| Compound | Space group | System | lab value | Theory | Remark | Result |
|---|---|---|---|---|---|---|
| rhombohedral Ir₂CuAl₄ | R3̄m | - | - | PET-OMAD-S (machine-learned potential) | - | frequency of the lowest Γ-point optical mode (negative values denote imaginary frequencies) 64.40 cm⁻¹ |
| monoclinic BaLaF₅ | C2/c | - | - | HSE | - | computed min. direct gap 9.300 eV |
| tetragonal VNi₆Bi | P4/mmm | biaxially strained by -2% in the (001) plane | - | DFT-LDA | - | cell volume per atom 11.6 Å³ per atom |
| orthorhombic CZSiS (Cu₂ZnSiS₄) | Pmn2₁ | uniaxial ε_[001] = +2.25%, ε⊥ = 0 | unstrained Cu2ZnSiS4 (wurtz-stannite, Pmn21): smallest direct gap 3.32 eV (300 K) | PBEsol+D3(BJ) | - | computed min. direct gap 1.220 eV |
| hexagonal Ti₂Sn | P6₃/mmc | P = 4 GPa | - | PBEsol+SOC | doubtful: the average over energy may be far from the value at the Fermi level itself, and can even change the other way | density of electronic states g(E) within roughly 0.2 eV on either side of the Fermi level 0.599 states/eV per atom |
| antiperovskite Ca₃SnO | - | biaxially strained by +0.75% in the (111) plane | unstrained Ca3SnO (Pm-3m): volume 22.59 Å³/atom (diffraction) | rSCAN | - | cell volume per atom 22.7 Å³ per atom |
| tetragonal AgCoPd₂As₂ | P4̄m2 | cell parameters taken from RhCoPd₂As₂ | - | HISS | doubtful: the cell isn't fully relaxed | magnetization M 0.30 μB per atom |
| tetragonal TaZnAl | P4/nmm | - | - | GGA-PBEsol | - | ρλ product along [001] 22.17 10⁻¹⁶ Ω m² |